Calculated properties

crystal & symmetry & case & functional & result & lab value \\
\hline
TaCsTe₃ & P6₃/mmc & - & r²SCAN+rVV10 & Vzz(Ta) -13.44 10²¹ V/m²; field-gradient asymmetry (Vxx − Vyy)/Vzz at the Ta nucleus 0.00; highest ¹⁸¹Ta NQR frequency 220.7 MHz; nuclear quadrupole coupling constant of tantalum-181 1030.1 MHz & - \\
TiIr5PtSn & P4/mmm & - & r2SCAN & net magnetic moment μ 0.00 μB per atom & - \\
KRu2Ge2 & Fddd & - & r2SCAN & mass density 6.09 g/cm³; energy relative to the most stable decomposition products 84 meV/atom; E_coh per atom 4.38 eV atom⁻¹; total DOS at the Fermi energy 0.45 per eV per atom & - \\
TaCuRb₂S₄ & Fddd & temperature: 300, bands: hse06, carriers: holes, doping: 19 & phonons at Γ and the response to a field (r²SCAN) & εs (AMSET input) 7.8; effective PO phonon energy ħω_PO 13 meV & - \\
phosphorus oxynitride & P1 & - & r2SCAN & E_f -1.27 eV atom⁻¹ & PON (alloy, I-42d): formation enthalpy -371.7 kJ/mol (298 K, high-temperature solution calorimetry in sodium molybdate melt) \\
silver metaphosphate & C222₁ & nonmagnetic calculation & r²SCAN+rVV10 & compression modulus 35 GPa & - \\
Y₂LiNaF₈ & Cmcm & - & r²SCAN+rVV10 & E_f -4.05 eV atom⁻¹ & - \\
tin(II) selenide & Ama2 & - & r2SCAN & E_f -0.44 eV atom⁻¹ & SnSe (Pnma): formation enthalpy -88.7 kJ/mol (298.15 K) \\
tungstic oxide & Amm2 & - & HSE06 & calculated lowest direct bandgap 3.87 eV & WO3 (P21/c): smallest direct gap 3.5 eV (direct optical gap, photoelectrochemical) \\
Ga₂BeO₄ & P2₁/m & - & r2SCAN & static dielectric constant ε0 7.5 & - \\
ZrPdBi & F-43m & - & r2SCAN & energy width of the hyperbolic regime 0.00 eV; chroma √(a*² + b*²) 5; L* 72; a* (redness/greenness) 0.00; CIELAB b* -5; minimum principal-axis plasma energy ħω_p,min 3.82 eV & - \\
sodium peroxide & P6̄2m & - & r²SCAN, of the electrons alone, at long wavelengths & real part of the refractive index 1.536; birefringence 0.162 & - \\
KCuO & Cmcm & - & r2SCAN & calculated Kane parameter Ep for the transition across the lowest direct bandgap 0.00 eV & - \\
lithium oxybromide antiperovskite & - & - & r²SCAN+rVV10 & E_f -1.86 eV atom⁻¹ & - \\
SnPtHf & F4̄3m & - & HSE06 & calculated lowest direct bandgap 2.46 eV & - \\
IrLa₂As & Fm3̄m & - & optB86b-vdW & mass density 9.36 g/cm³; total DOS at the Fermi energy 0.03 per eV per atom & - \\
LiAsTe₂ & R3̄m & - & r²SCAN, averaged at 300 K & average effective mass of holes 0.34 mₑ & - \\
InHgMg & P4mm & - & r2SCAN & V/N 22.7 Å³ per atom & - \\
Zn₆Ge₃Se₅S₇ & Cm & - & r²SCAN with independent particles and HSE06's gap, where absorption reaches 1 per μm & photon energy at α = 1 × 10⁴ cm⁻¹ 3.17 eV & - \\
Th₂Se & P6₃/mmc & - & PBE & V/N 30.8 Å³ per atom & - \\
LuZn3 & Pnma & - & r²SCAN, from the Fermi surface & mean intraband plasma frequency 4.13 eV & - \\
Pt₂HfCaAs₂ & P6₃/mmc & - & r2SCAN & E_f -1.10 eV atom⁻¹ & - \\
AgThAsO & P4/nmm & temperature: 300 & Boltzmann equation in PET-MAD, on a structure that the potential relaxed and DFT didn't & coherence fraction κC/κL at 300 K (MLIP, BTE) 4 %; 4-phonon scattering normalised by total scattering for heat-transporting modes at 300 K (phonon Boltzmann equation, MLFF) 14 %; cutoff MFP giving half of the total lattice thermal conductivity at 300 K by the BTE with a machine-learned force field 6.4 nm & - \\
Al₃Mo₂Zr₃B & P6₃/mcm & - & r2SCAN & E_f -0.49 eV atom⁻¹ & - \\